| formula | symmetry | case | functional | remark | average volume per atom [Å3/atom] | experimental value |
|---|---|---|---|---|---|---|
| HfW2O8 | P-3m1 | - | rVV10 | doubtful: it relaxed to a cell whose proportions differ from the given one's by over 8% | 16 | - |
| Ti4ZrN4 | I4/m | - | GFN1-xTB (tight binding) | - | 10 | - |
| K2Ca2BiAs | P4mm | - | GGA-PBEsol | - | 36 | - |
| chalcostibite CuSbS2 | Pnma | biaxial ε∥ = +2.4%, (100) plane | r²SCAN | - | 22 | unstrained CuSbS2 (Pnma): volume = 20.69 Å³/atom (diffraction) |
| Ag3VS3Se | R3m | - | rMS-RPBEl | - | 28 | - |
| Hf2Ti3NbN6 | P-6m2 | - | GGA-PBEsol | - | 10 | - |
| In2Al5As4P3 | R3m | - | PET-OMat-S (machine-learned potential) | - | 24 | - |
| Li2TlSb | Fm-3m | - | MACE-MPA-0 (machine-learned potential) | - | 22 | - |
| Y2O2Te | I4/mmm | under an applied pressure of 5 GPa | r²SCAN | - | 18 | - |
| BaAuIn3 | I4mm | biaxial ε∥ = +2%, (110) plane | optPBE-vdW | - | 30 | - |
| AlB3N4 | P-4m2 | - | r²SCAN | - | 7 | - |
| YRhZn | Cmcm | - | r²SCAN | - | 19 | - |
| FeMo2Mn | F-43m | - | HSE06 | doubtful | 15 | - |
| Fr3CsBr4F4 | Amm2 | - | r²SCAN | - | 32 | - |
| MgCdSeS | I41md | - | r²SCAN | - | 20 | - |
| CaInGeH | P3m1 | - | optB88-vdW | - | 20 | - |
| KZn2GaSe4 | I-4 | - | MACE-MPA-0 (machine-learned potential) | - | 28 | - |
| CuAg3O2 | C2/m | - | PET-OMat-S (machine-learned potential) | - | 15 | - |
| Bi2In2SO5 | P1 | - | GGA-PBEsol | - | 16 | - |
| BaCu2In | R-3m | - | r2SCAN+rVV10 | - | 25 | - |
| ordered ZnSe0.75Te0.25 | Cm | - | PET-MAD-S 1.6 (machine-learned potential) | - | 24 | - |
| ZrIn3 | Fmmm | - | r2SCAN+SOC | - | 22 | - |
| Li3LuBr6 | R3 | - | r²SCAN | - | 26 | - |
| MgTe | R3m | - | PET-OMat-S (machine-learned potential) | - | 35 | MgTe (P63mc): volume = 33.00 Å³/atom (diffraction) |